DFT results

NiAs-type SnIr, +1.5% biaxial strain in the (11-20) plane, other dimensions held | MACE-MPA-0 (machine-learned potential) | total energy per atom referenced to zero strain 10.70 meV atom⁻¹ | average in-plane stress (tensile positive) 5.466 GPa
hexagonal MgBaPH in #186 | r²SCAN | crystal density 3.473 g cm⁻³ | mean distance to the closest neighbouring atom 2.277 Å | unit-cell parameter a 4.409 Å | unit cell dimension c 11.00 Å | avg. 1NN shell distance (Mg site) 1.897 Å
orthorhombic YCaC₄ in #65 | HSEsol | calculated energy gap 0.00 eV
rhombohedral MoCr₃Nb₂ in #166, +1% biaxial strain in the (0001) plane | r²SCAN | unit-cell parameter a 5.010 Å | unit cell dimension c 12.20 Å | crystal density 8.220 g cm⁻³ | mean distance to the closest neighbouring atom 2.638 Å | shortest bond length from Nb to its first coordination sphere 2.922 Å | longest Nb–neighbour distance in the first coordination sphere 3.081 Å
cubic aluminum nitride (AlN) in #216, +1.5% uniaxial strain along [001] | PBEsol+D3(BJ) | total energy per atom referenced to zero strain 1.210 meV atom⁻¹ | uniaxial stress σ (positive in tension) 2.721 GPa
Sc2InAlN4 in C2/m, -2.4% uniaxial strain along [100], other dimensions held | rSCAN | calculated minimum direct energy gap 2.310 eV
orthorhombic Na₂KP in #59, +1.5% biaxial strain in the (001) plane | GGA-PBEsol | total energy per atom referenced to zero strain 1.214 meV atom⁻¹ | average in-plane stress (tensile positive) 0.469 GPa
orthorhombic lithium tetraselenophosphate (Li₃PSe₄) in #31 | HSE06 | calculated energy gap 2.92 eV
rhombohedral InY₂P in #166 | SG4 (remark: doubtful: the average over energy may be far from the value at the Fermi level itself, and can even change the other way) | average DOS within approximately ±0.2 eV of the Fermi level 0.512 states/eV per atom
monoclinic WLaMgCaO₆ in #8 | GGA-PBEsol (remark: without LO-TO splitting) | highest Γ-point phonon frequency 724 cm-1
orthorhombic silicon ditelluride (SiTe₂) in #43 | GGA-PBEsol | calculated minimum direct energy gap 1.125 eV
orthorhombic GaIn₃P₃Sb in #25 | r²SCAN | E_f -0.31 eV/atom
MnFe2Si in Fm-3m | LDA | total magnetic moment per atom 0.75 μ_B/atom [observed: saturation moment per atom = 0.55 μB (polycrystal, 3 K, vibrating sample magnetometry)]
monoclinic AlAsSe₃ in #12 | rVV10 | lowest Γ-point phonon frequency excluding acoustic modes (imaginary reported as negative) 41.80 cm-1
tetragonal calcium silicon nitride (CaSiN₂) in #122, at 15 GPa | GGA-PBEsol | lowest Γ-point phonon frequency excluding acoustic modes (imaginary reported as negative) 222.0 cm-1 | average high-frequency dielectric constant 5.169 | polarization-averaged long-wavelength refractive index 2.274 | birefringence (n_e − n_o) -0.084
rhombohedral YLi₂RbCl₆ in #148, +1.8% shear strain between [0001] and [1-100] | r²SCAN | total energy per atom referenced to zero strain 0.164 meV atom⁻¹ | shear stress 0.100 GPa